Calculated properties

At the r²SCAN level, KNa2VO4 (I-42m) (at 2.5 GPa) shows a lowest zone-centre optic mode frequency (negative when imaginary) of 146.4 cm-1, a ⟨ε_∞⟩ of 2.777, a n_avg (long-wavelength limit, mean over directions) of 1.667 and a double refraction (n_e − n_o) of 0.007.
According to SevenNet-l3i5 (machine-learned potential), intermetallic La2Pt4ZnAg3 (C222, orthorhombic) has a lowest zone-centre optic mode frequency (negative when imaginary) of 26.43 cm-1.
According to PET-OMAD-S (machine-learned potential), ZnGa4P4S (R3m) has a lowest zone-centre optic mode frequency (negative when imaginary) of 52.47 cm-1, an average lattice thermal conductivity at room temperature of 36.65 W m⁻¹ K⁻¹, a κ_L perpendicular to c at room temperature of 38.25 W m⁻¹ K⁻¹, a lattice thermal conductivity in the c direction at room temperature of 33.45 W m⁻¹ K⁻¹ and an average κ_L at room temperature (isotopically pure) of 38.58 W m⁻¹ K⁻¹.
In experiments on LiIO3 (P63), the thermal conductivity is 0.65 W/(m K) (along c, 298 K), the thermal conductivity is 1.27 W/(m K) (in the basal plane, 298 K) and the thermal conductivity is 0.65 W/(m K) (along c, 300 K). According to r²SCAN, LiIO3 (P63) has a lowest zone-centre optic mode frequency (negative when imaginary) of 95.94 cm-1, an average lattice thermal conductivity at room temperature of 2.220 W m⁻¹ K⁻¹, a κ_L perpendicular to c at room temperature of 2.151 W m⁻¹ K⁻¹, a lattice thermal conductivity in the c direction at room temperature of 2.358 W m⁻¹ K⁻¹ and an average κ_L at room temperature (isotopically pure) of 2.224 W m⁻¹ K⁻¹.
At the r²SCAN level, calcium cadmium silver sulfide (CaCdAg4S4) (C2/m, monoclinic) shows a lowest zone-centre optic mode frequency (negative when imaginary) of 33.27 cm-1.
According to PET-OMAD-S (machine-learned potential), magnesium cadmium zinc selenide (Mg2CdZnSe4) (Amm2, orthorhombic) has a lowest zone-centre optic mode frequency (negative when imaginary) of 33.02 cm-1.
At the r²SCAN level, Ba2Ga2TaNbO10 (P-1, triclinic) (+1.2% biaxial strain parallel to (001)) shows a lowest zone-centre optic mode frequency (negative when imaginary) of 64.09 cm-1, a ⟨ε_∞⟩ of 4.163 and a n_avg (long-wavelength limit, mean over directions) of 2.040.
At the r²SCAN level, In5PBi2Sb2 (R3m) shows a lowest zone-centre optic mode frequency (negative when imaginary) of 20.67 cm-1.